DFT results

* Ca6Ag5Ge in Cmmm: r2SCAN volume 24.7 Å³ per atom
* monoclinic Tl3YBi2Te6 in C2/m: r2SCAN+rVV10 volume 34.6 Å³ per atom
* orthorhombic Ba2In2O5 in Pmm2: r2SCAN volume 16.6 Å³ per atom; vs experimental value: Ba2In2O5 (Ima2): volume = 16.97 Å³/atom (diffraction)
* Np2PON in P3m1: r2SCAN volume 16.9 Å³ per atom
* monoclinic BaCuZn4 in C2/m: r2SCAN volume 20.5 Å³ per atom
* ScCo3Si2 in P6/mmm: r2SCAN volume 12.6 Å³ per atom
* NdOI in P4/nmm: r2SCAN+rVV10 volume 25.4 Å³ per atom
* orthorhombic La2CoCu3 in Pmm2: r2SCAN volume 20.5 Å³ per atom
* monoclinic C7H6ClN5Zn in P21/c: r2SCAN+rVV10 volume 11.6 Å³ per atom
* rhombohedral Cs4Rb3KH8 in R-3m: r2SCAN+rVV10 volume 28.1 Å³ per atom
* tetragonal YRh4ZnGa2 in P4/mmm: r2SCAN volume 14.9 Å³ per atom
* rhombohedral BaSrBe2Cl8 in R-3: r2SCAN+rVV10 volume 24.2 Å³ per atom
* monoclinic C10H18BaN2O18 in C2/m: r2SCAN+rVV10 volume 8.9 Å³ per atom
* orthorhombic Ti5Pt6Al in Cmmm: r2SCAN volume 15.2 Å³ per atom
* monoclinic Mn2Pd3Pt4 in C2/m: r2SCAN volume 15.0 Å³ per atom
* monoclinic Y3SnTe2 in C2/c: r2SCAN+rVV10 volume 29.4 Å³ per atom